With HISS, we obtain for a two-dimensional structure of ordered In0.875Ga0.125Se in R3m, rhombohedral (2-layer stack) a calculated band gap of 2.1 eV. Calculations on the (10-10) surface of Nb2CoAl3 in P63/mmc (13.3 Å film) with hybrid DFT (HSE06) yield a calculated band gap of 0.0 eV. With DFT-LDA, we obtain for TaNb3S8 in R-3m a calculated band gap of 0.0 eV. With DFT (PBEsol), we obtain for Al4Co5Cr (110) in P4/mmm, tetragonal (8.0-Å-thick slab) a calculated band gap of 0.0 eV. With DFT-LDA, we obtain for InAuNb in P63/mmc, hexagonal a calculated band gap of 0.0 eV. With hybrid DFT (HSE06), we obtain for ZnAgPd3 (001) in C2/m, monoclinic (14.1-Å-thick slab) a calculated band gap of 0.0 eV. With AM05, we obtain for VNb3N5 in Cm, monoclinic a calculated band gap of 0.0 eV. Calculations on the (10-11) surface of In2Au2Sn in P-3m1 (10.1 Å film) with DFT-LDA yield a calculated band gap of 0.0 eV. With rev-vdW-DF2, we obtain for a film, in (101) orientation, of In4CuNi (~7 Å thick ({111} of the parent cubic lattice)) a calculated band gap of 0.0 eV. Calculations on the (110) surface of VMo in Fd-3m (8.6 Å film) with DFT (r2SCAN) yield a calculated band gap of 0.0 eV. Calculations on Sc2InN3 in P4/nmm with hybrid DFT (HSE06) yield a calculated band gap of 1.3 eV. With hybrid DFT (HSE06), we obtain for a sheet of Zr2TiMoSe8 in C2/m (1 layer) a calculated band gap of 0.0 eV. Experiment gives bulk ScVO4 (I41/amd) an optical gap of 3.49 eV (77 K, lowest band of the luminescence excitation spectrum). With HISS, we obtain for the (110) surface of zircon-type ScVO4 in I41/amd (4.8 Å film) a calculated band gap of 5.1 eV. Calculations on ZnCoIr2 (110) in P4mm, tetragonal (3.8-Å-thick slab) with hybrid DFT (HSE06) yield a calculated band gap of 0.0 eV. With HISS, we obtain for Al4Cu2Co (010) in Cm, monoclinic (5.5-Å-thick slab) a calculated band gap of 0.0 eV. Calculations on the (001) surface of Fe3N2 in Pnma (11.0 Å film) with hybrid DFT (HSE06) yield a calculated band gap of 0.0 eV. With DFT (r2SCAN), we obtain for VIn3O6 in R3 a calculated band gap of 0.2 eV. With optB88-vdW, we obtain for a (100) film of Nb2Se (about 14 Å thick) a calculated band gap of 0.0 eV. Calculations on AgAuBaGe2 (100) in I-4m2, tetragonal (4.6-Å-thick slab) with TASK yield a calculated band gap of 0.0 eV. Calculations on a two-dimensional structure of Hf3S4SeTe in Cm, monoclinic (1-layer-thick film) with HSE12s yield a calculated band gap of 0.7 eV. With DFT (PBEsol), we obtain for IrRu5Nb4 (100) in P-1, triclinic (8.9-Å-thick slab) a calculated band gap of 0.0 eV. With DFT (PBEsol), we obtain for IrRhZnIn in P-43m a calculated band gap of 0.0 eV. Calculations on a two-dimensional structure of Bi3Sb3S2Te7 in P1, triclinic (2-layer stack) with HSE06+D3 yield a calculated band gap of 1.0 eV. Calculations on InAl3Sb4 in P1 with hybrid DFT (HSE06) yield a calculated band gap of 1.5 eV. Calculations on a film, in (11-20) orientation, of GaPt2Mg4Ge (ca. 11 Å thick, in the ordered crystal's own setting) with HISS yield a calculated band gap of 0.0 eV. Calculations on HfTl2Cl4IBr in Cm, monoclinic with DD-RSH-CAM yield a calculated band gap of 4.5 eV. With vdW-DF3-opt2, we obtain for Pt2HfO6 (10-10) in P-31m, trigonal (13.5-Å-thick slab) a calculated band gap of 0.0 eV. With hybrid DFT (HSE06), we obtain for the (100) surface of HfIr2In in I4/mmm (4.3 Å film) a calculated band gap of 0.0 eV. With DFT (r2SCAN), we obtain for LaCu2 in I41/amd a calculated band gap of 0.0 eV. Calculations on the (110) surface of MgYNiCu in F-43m (4.6 Å film) with DFT-LDA yield a calculated band gap of 0.0 eV. Calculations on SnMg3STeSe2 in Cm, monoclinic with MN15 yield a calculated band gap of 2.6 eV. Calculations on Sc2YLaO8 in Cm, monoclinic with DFT-LDA yield a calculated band gap of 3.2 eV.